First-principles data

tetragonal Al<sub>5</sub>Ni<sub>3</sub> (P4/mmm), biaxially strained by +2% in the (001) plane
functional: PBEsol
lattice strain perpendicular to the (001) planes: -3.344 %

InGaO3 (R3c), on the lattice of BiGaO3
functional: HSE06@PBE
calculated minimum direct band gap: 2.752 eV
measured: unstrained InGaO3 (β-Ga2O3 type, C2/m): band gap = 3.3 eV (approximate)

tetragonal KNaSe (P4/nmm), lattice fixed to that of NaAgSe
functional: LDA (VWN)
calculated minimum direct band gap: 3.056 eV

tetragonal CoFe<sub>4</sub>Pt<sub>3</sub> (I4/mmm), biaxially strained by +1.2% in the (001) plane
functional: EAM (force field)
average volume per atom: 12.3 Å3/atom

orthorhombic AlGa<sub>2</sub>In<sub>3</sub>Sb<sub>6</sub> (C222)
functional: PBEsol
min. optical phonon freq. at Γ (imag. as negative): 42.04 1/cm

monoclinic CoNiPt<sub>2</sub>Si<sub>4</sub> (Pm), under 12 GPa
functional: LDA
N(E) within ~0.2 eV of E<sub>F</sub>: 0.244 states/eV per atom

monoclinic AlAs<sub>3</sub>Ga<sub>5</sub>P<sub>3</sub> (Cm), +1% uniaxial strain parallel to [100]
functional: PBEsol
m<sub>e</sub>*: 0.10 m_e

Cu2V2O7 (C2/m)
functional: PBE
maximum local spin moment: 0.494 μB
measured: Cu2V2O7 (Fdd2): ordered moment = 0.93 μB (for Cu, neutron diffraction)

Sc2InN3 (C2/m)
functional: SevenNet-0 (machine-learned potential)
energy relative to the Immm ordering: -2.834 meV/atom

monoclinic BaO<sub>2</sub>STi (Pm)
functional: PBEsol
remark: doubtful
m<sub>e</sub>*: 0.98 m_e

CuPt-ordered In<sub>0.5</sub>Ga<sub>0.5</sub>As (R3m)
functional: PBEsol
min. optical phonon freq. at Γ (imag. as negative): 45.66 1/cm

monoclinic HfO<sub>4</sub>V (P2<sub>1</sub>)
functional: HSE06
total magnetic moment per atom: 0.17 Bohr magnetons per atom